Within MACE-MPA-0 (machine-learned potential), Hg₃S₂Se [Cm] is found to have an E_form of -0.16 eV atom⁻¹.
C16 CuAl₂ (+2% biaxial strain in the (001) plane) was studied in PBEsol, where its atomic volume equals 14.9 Å^3/atom. Measurements on unstrained CuAl2 (I4/mcm) find a volume of 14.96 Å³/atom (diffraction).
Within LDA, In₂SSe₂ [P-3m1] is found to have a G_Hill of 14.89 GPa, an aggregate Young's modulus Y (VRH) of 39.36 GPa, a C11 of 98.89 GPa, a C12 of 37.94 GPa, a C13 of 18.19 GPa and a C33 of 35.34 GPa.
Within revPBE, Al₂Zr₄CN [P-3m1] (remark: doubtful: it includes the strain energy of another functional's geometry) is found to have an E_form of -0.85 eV atom⁻¹.